Calculated properties

r²SCAN predicts that ZrHfCo4Si4 (space group Cmmm, orthorhombic) (+3% biaxial strain parallel to (001)) has a calculated band gap of 0.00 eV.

HSE06@PBE predicts that MoW2S4Se2 (space group P3m1, trigonal) (under uniaxial strain of +2% in the [0001] direction, other dimensions fixed) has a calculated band gap of 1.28 eV.

HSE06@PBE predicts that Al2GaIn2Sb5 (space group Cm, monoclinic) ((001) biaxial strain, ε∥ = -4.5%, ε⊥ = 0) has a calculated band gap of 1.07 eV.

PBEsol gives hexagonal lanthanum bromide (space group P63/m, hexagonal) (+1.2% biaxial strain parallel to (0001)) a calculated band gap of 3.19 eV. In the lab, unstrained LaBr3 (P63/m) shows an optical gap of 5.4 eV (10 K, synchrotron luminescence excitation spectra).

HSEsol predicts that TiZrSrBaO6 (space group P4/nmm, tetragonal) has a calculated band gap of 3.80 eV.

GW (G0W0 from PBE) gives InSc2YN4 (space group P2/m, monoclinic) (+3.6% biaxial strain parallel to (001)) a calculated band gap of 1.46 eV.

PBE predicts that Rh2Ni (space group Immm, orthorhombic) has a calculated band gap of 0.00 eV.

r²SCAN gives rock-salt tin(II) telluride (space group Fm-3m, cubic) (remark: doubtful: the gap is so narrow that the bands may be crossed or inverted) a calculated band gap of 0.11 eV. Experiment gives it a band gap of 0.18 eV.

revPBE predicts that rutile TiO2 (space group P42/mnm) (-0.75% uniaxial strain along [001]) has a calculated band gap of 1.92 eV. Measurements on unstrained TiO2 (rutile, P42/mnm) find a band gap of 3.03 eV (direct forbidden).

PBEsol+D3(BJ) gives an atomically thin sheet of MgH2O2 a calculated band gap of 3.91 eV.

vdW-DF-cx gives calcite-type scandium borate (space group R-3c, rhombohedral) (+1.2% [0001]/[1-100] shear strain) a calculated band gap of 4.31 eV.

HSE06@PBE gives Al7InP5As3 (space group Cm, monoclinic) a calculated band gap of 2.20 eV.

SCAN gives AlBP2 (space group R3m, rhombohedral) a calculated band gap of 0.92 eV.

PBE gives CdCaAsI (space group Pmm2, orthorhombic) (P = 1 GPa) a calculated band gap of 1.08 eV.

r²SCAN predicts that Sn2Cu3Ni3 (space group Pm, monoclinic) (uniaxial strain ε = -1% along [100]) has a calculated band gap of 0.00 eV.

rev-vdW-DF2 predicts that VW3S5Se3 (space group P3m1, trigonal) (+2% biaxial strain parallel to (0001)) has a calculated band gap of 0.00 eV.

LDA gives CuCo (space group Cmmm, orthorhombic) (P = 20 GPa) a calculated band gap of 0.00 eV.

HSEsol gives germanium selenide (space group P63/mmc, hexagonal) a calculated band gap of 0.00 eV. When GeSe (Pnma) is measured, the band gap is 1.13 eV (single crystal, room-temperature absorption).

WC gives TiSiC2 (space group P63mc, hexagonal) (-1% biaxial strain parallel to (0001)) a calculated band gap of 0.85 eV.

HSE06@PBE predicts that K4Ag2AsBi (space group Amm2, orthorhombic) (-1.5% biaxial strain parallel to (001)) has a calculated band gap of 1.64 eV.

PBEsol gives Nb2PbLi2O7 (space group I4/mmm, tetragonal) a calculated band gap of 1.57 eV.

PBE predicts that WZ gallium arsenide has a calculated band gap of 0.16 eV. Measurements on GaAs (phase not stated) find a band gap of 1.4 eV (direct, absorption edge).

PW91 gives Hf5C2N3 (space group I4/mmm, tetragonal) a calculated band gap of 0.00 eV.

HSE06@PBE gives defect chalcopyrite zinc indium telluride (-0.8% biaxial strain parallel to (001)) a calculated band gap of 1.43 eV. When unstrained ZnIn2Te4 (I-4) is measured, the band gap is 1.4 eV (indirect, photoconductivity).